Simulation summary

When Hf3W3Zn4 (Amm2) is calculated with PET-OMAD-S (machine-learned potential) (remark: without LO-TO splitting), the highest optical phonon frequency at Γ is 316 cm^-1. When HfPtSi (F-43m) is calculated with r2SCAN (remark: without LO-TO splitting), the highest optical phonon frequency at Γ is 260 cm^-1. When AsBr6Cs2Cu (P4/mmm) is calculated with PET-OMAD-S (machine-learned potential) (remark: without LO-TO splitting), the highest optical phonon frequency at Γ is 153 cm^-1. When O6Si2Ti (C2) ((100) in-plane biaxial strain of -1%) is calculated with PBEsol (remark: without LO-TO splitting), the highest optical phonon frequency at Γ is 1084 cm^-1. We ran rigid-ion Morse (force field) on BaAl2ZrO6 (I-42m) (remark: without LO-TO splitting) and found that its highest optical phonon frequency at Γ is 828 cm^-1. We ran MACE-MPA-0 (machine-learned potential) on Co3Cu (Pmmm) (remark: without LO-TO splitting) and found that its highest optical phonon frequency at Γ is 242 cm^-1. We ran PET-OMAD-S (machine-learned potential) on AlAs3Sb2 (P3m1) (remark: without LO-TO splitting) and found that its highest optical phonon frequency at Γ is 384 cm^-1. We ran PBE+D3(BJ) on GaNaSeTe (P-6m2) (remark: without LO-TO splitting) and found that its highest optical phonon frequency at Γ is 243 cm^-1. When ZrTe2 (P-3m1) is calculated with r2SCAN+rVV10 (remark: without LO-TO splitting), the highest optical phonon frequency at Γ is 216 cm^-1. When O4SiTe (Cmmm) is calculated with MACE-MPA-0+D3(BJ) (machine-learned potential) (remark: without LO-TO splitting), the highest optical phonon frequency at Γ is 767 cm^-1. We ran PBEsol on CaF2-type nickel disilicide (remark: without LO-TO splitting) and found that its highest optical phonon frequency at Γ is 330 cm^-1. When Ag2In2Si (Cm) is calculated with PET-OMAD-S (machine-learned potential) (remark: without LO-TO splitting), the highest optical phonon frequency at Γ is 198 cm^-1. When Sb2SeTe2 (C2/m) is calculated with PET-OMat-S+D3(BJ) (machine-learned potential) (remark: without LO-TO splitting), the highest optical phonon frequency at Γ is 177 cm^-1. Experiment gives Sb2SeTe2 (rhombohedral tetradymite-type, R-3m) a highest zone-centre phonon of 168 cm⁻¹ (300 K, polarised micro-Raman). When Cs2CuInI6 (Fm-3m) is calculated with PBE (remark: without LO-TO splitting), the highest optical phonon frequency at Γ is 111 cm^-1. When KP5YZn6 (I4mm) is calculated with SevenNet-0 (machine-learned potential) (remark: without LO-TO splitting), the highest optical phonon frequency at Γ is 307 cm^-1. We ran PBEsol on B2 AlSc (Pm-3m) ((001) in-plane biaxial strain of -1.5%) (remark: without LO-TO splitting) and found that its highest optical phonon frequency at Γ is 294 cm^-1. We ran optB88-vdW on half-Heusler hafnium nickel tin (F-43m) (ε_[111] = -3%, uniaxial) (remark: without LO-TO splitting) and found that its highest optical phonon frequency at Γ is 219 cm^-1. We ran EAM (force field) on FeNi2Pt (R-3m) (remark: without LO-TO splitting) and found that its highest optical phonon frequency at Γ is 291 cm^-1. We ran MS2 on rock-salt cesium chloride (Fm-3m) (at 2 gigapascals) (remark: without LO-TO splitting) and found that its highest optical phonon frequency at Γ is 125 cm^-1. Experiment gives CsCl (Pm-3m) a highest zone-centre phonon of 101 cm⁻¹ (film, far-infrared transmission). When Mg2AsI (R3m) (+3% biaxial strain in the (0001) plane, other dimensions held) is calculated with LDA (remark: without LO-TO splitting), the highest optical phonon frequency at Γ is 339 cm^-1. When ZB gallium arsenide (ε_[001] = -1%, uniaxial) is calculated with PBE (remark: without LO-TO splitting), the highest optical phonon frequency at Γ is 259 cm^-1. Measurements on unstrained GaAs (F-43m) find a highest zone-centre phonon of 268.2 cm⁻¹ (far-infrared ellipsometry). When NiCu2Zn (P4/mmm) (+1.5% uniaxial strain along [001]) is calculated with PET-OMAD-S (machine-learned potential) (remark: without LO-TO splitting), the highest optical phonon frequency at Γ is 259 cm^-1. We ran PET-OMAD-S (machine-learned potential) on ordered Sn0.25Ge0.75S (Cmmm) (remark: without LO-TO splitting) and found that its highest optical phonon frequency at Γ is 241 cm^-1. We ran MACE-MPA-0 (machine-learned potential) on hafnium germanate (Cmmm) (remark: without LO-TO splitting) and found that its highest optical phonon frequency at Γ is 763 cm^-1. We ran r2SCAN+D3(BJ) on a sheet of GaS (on the lattice of GaSe) (remark: without LO-TO splitting) and found that its highest optical phonon frequency at Γ is 345 cm^-1. We ran EAM (force field) on AgNiCu2 (P4mm) (remark: without LO-TO splitting) and found that its highest optical phonon frequency at Γ is 246 cm^-1. We ran MACE-MPA-0 (machine-learned potential) on rhombohedral germanium telluride (at 3 gigapascals) (remark: doubtful; without LO-TO splitting) and found that its highest optical phonon frequency at Γ is 41 cm^-1. Experimentally, GeTe (R3m) at ambient pressure has a highest zone-centre phonon of 123 cm⁻¹ (Raman). We ran MACE-MPA-0 (machine-learned potential) on Co2CuI2P2 (F-43m) (remark: without LO-TO splitting) and found that its highest optical phonon frequency at Γ is 360 cm^-1. We ran LDA on magnesium arsenide (Pn-3m) ((001) in-plane biaxial strain of +1.6%) (remark: without LO-TO splitting) and found that its highest optical phonon frequency at Γ is 368 cm^-1. When AgAl3 (P-6m2) is calculated with PET-MAD-S 1.6 (machine-learned potential) (remark: without LO-TO splitting), the highest optical phonon frequency at Γ is 319 cm^-1. When ClF4NSn2 (Pmmm) is calculated with LDA (remark: doubtful; without LO-TO splitting), the highest optical phonon frequency at Γ is 784 cm^-1. We ran PET-OMat-S (machine-learned potential) on Ga3N5Sb2 (R3m) (remark: without LO-TO splitting) and found that its highest optical phonon frequency at Γ is 654 cm^-1.